{"compound": "tetragonal Hf1 O8 Sn1 Zr2", "space_group": "P-42m", "method": "r2SCAN meta-GGA", "remark": "without LO-TO splitting", "highest optical phonon frequency at Γ [cm-1]": 729}
{"compound": "WC-type vanadium nitride", "space_group": "P-6m2", "method": "PBEsol+DMFT", "highest long-lived on-site d-electron moment in the paramagnetic (PM) phase [μ_B]": 0.000, "highest instantaneous on-site magnetic moment of the d electrons [μ_B]": 1.666, "m*/m_band": 1.233}
{"compound": "orthorhombic K2 Pd1 S2", "space_group": "Immm", "method": "PET-OMAD-S (machine-learned potential)", "lattice thermal conductivity (κ_xx + κ_yy + κ_zz)/3 at room temperature [W m-1 K-1]": 3.010, "Tr(κ_L)/3 at room temperature with zero isotopic mass variance [W m-1 K-1]": 3.056}
{"compound": "cubic Ga1 Ir2 Mg1", "space_group": "Fm-3m", "method": "PET-OMat-S (machine-learned potential)", "formation enthalpy [eV/atom]": -0.45}
{"compound": "hexagonal silica", "space_group": "P6_322", "system": "+2.4% axial strain along [0001] at fixed cross-section", "method": "non-SCC DFTB (tight binding)", "remark": "without LO-TO splitting", "highest optical phonon frequency at Γ [cm-1]": 1194, "experiment": "unstrained SiO2 (rutile (stishovite), P42/mnm): highest zone-centre phonon 967 cm⁻¹ (Raman scattering)"}
{"compound": "brownmillerite Sr2In2O5", "space_group": "Ima2", "system": "-1.2% biaxial strain in the (100) plane", "method": "DD-PBE0", "computed min. direct gap [eV]": 3.063}
{"compound": "hexagonal Ba1 Ga1 Pt1", "space_group": "P-6m2", "method": "DFT (PBEsol)", "ρ(300 K) [μΩ cm]": 38.2}
{"compound": "tetragonal Si7 Sn1", "space_group": "I-42m", "system": "-1% isotropic strain within the (001) plane", "method": "GFN1-xTB (tight binding)", "E_strained − E_unstrained [meV/atom]": 1.788, "direction-averaged in-plane stress σ_ip (positive for tension) [GPa]": -1.265}
{"compound": "YCoGa2", "space_group": "Cmcm", "method": "MACE-MPA-0 (machine-learned potential)", "frequency of the lowest Γ-point optical mode (negative values denote imaginary frequencies) [cm-1]": 91.04}
{"compound": "Sr2YSbO6", "space_group": "C2/m", "method": "MACE-MPA-0 (machine-learned potential)", "formation enthalpy [eV/atom]": -2.84}
{"compound": "monoclinic Al2 As4 Ba2 Sr1", "space_group": "C2/m", "method": "DFT (PBEsol)", "mean atomic volume [Å^3/atom]": 27.4}
{"compound": "Na2AgScCl6", "space_group": "R-3", "method": "M06-2X", "computed electronic band gap [eV]": 7.88}
{"compound": "orthorhombic Mn1 Nb5", "space_group": "Cmmm", "method": "HSE12+SOC", "remark": "doubtful: it relaxed to a cell whose proportions differ from the given one's by over 8%", "computed electronic band gap [eV]": 0.00}
{"compound": "monoclinic Au6 Cs2 S1 Se3", "space_group": "Cm", "system": "with the lattice vectors of Fr2Au6Se3S", "method": "DFT (PBEsol)", "remark": "without LO-TO splitting", "highest optical phonon frequency at Γ [cm-1]": 333}
{"compound": "Cu2ZnSiSe2Te2", "space_group": "Fmm2", "method": "PBEsol+U", "mean atomic volume [Å^3/atom]": 23.3}
{"compound": "tetragonal Au1 O2 Y2", "space_group": "I4/mmm", "method": "OFR2", "near-Fermi-level density of states (DOS, window half-width ≈ 0.2 eV) [states/eV per atom]": 0.185}
{"compound": "tetragonal Cd2 Ga1 Li1 S4", "space_group": "I-42m", "system": "+3% isotropic strain within the (001) plane", "method": "HSE06 hybrid DFT", "remark": "without LO-TO splitting", "highest optical phonon frequency at Γ [cm-1]": 339}
{"compound": "Ir2InGe", "space_group": "P4/mmm", "method": "RPA@r²SCAN", "formation enthalpy [eV/atom]": -0.15}
{"compound": "orthorhombic Al5 As1 N1 P3", "space_group": "Imm2", "method": "HSE06 hybrid DFT", "remark": "doubtful: it includes the strain energy of another functional's geometry", "formation enthalpy [eV/atom]": -0.68}
{"compound": "cubic I1 K2 O6 Y1", "space_group": "Fm-3m", "system": "+3% isotropic strain within the (001) plane", "method": "DFT (PBEsol)", "computed electronic band gap [eV]": 1.84}
{"compound": "Na2CaMgAs2", "space_group": "P-4m2", "method": "N12", "remark": "doubtful", "hole effective mass (harmonic mean over directions) [m₀]": 1.988}
{"compound": "tetragonal Cu2 P1 Se4", "space_group": "I-42m", "method": "MS1", "computed electronic band gap [eV]": 0.00}
{"compound": "trigonal Au1 Ti1 W1", "space_group": "P-3m1", "method": "DFT (PBEsol)", "frequency of the lowest Γ-point optical mode (negative values denote imaginary frequencies) [cm-1]": 84.58, "phonon-limited basal-plane resistivity at room temperature [μΩ cm]": 60.62, "phonon contribution to the c-axis resistivity at room temperature [μΩ cm]": 36.61, "EPC constant λ": 0.558, "electronic mean free path at room temperature [nm]": 2.903}
{"compound": "monoclinic Hg1 Mg4 O6 Zn1", "space_group": "C2/m", "method": "r²SCAN+D3(BJ)-ATM", "electron effective mass [m₀]": 0.30}